r2SCAN run on YVO₄ (I4₁/amd, #141), +4.5% [001]/[100] shear strain (remark: without LO-TO splitting) finished: top zone-centre optical mode = 918 cm-1; vs experiment: unstrained YVO4 (I41/amd): highest zone-centre phonon = 891.1 cm⁻¹ (Raman)
GFN1-xTB (tight binding) run on GaAs (P4₂/mnm, #136) (remark: without LO-TO splitting) finished: top zone-centre optical mode = 228 cm-1; vs experiment: GaAs (F-43m): highest zone-centre phonon = 267.5 cm⁻¹ (zone-centre TO phonon)
PBEsol run on RbRhO2 (R-3m) (remark: without LO-TO splitting) finished: top zone-centre optical mode = 497 cm-1
r2SCAN run on K₂InBiI₆ (R3̄, #148) (remark: without LO-TO splitting) finished: top zone-centre optical mode = 109 cm-1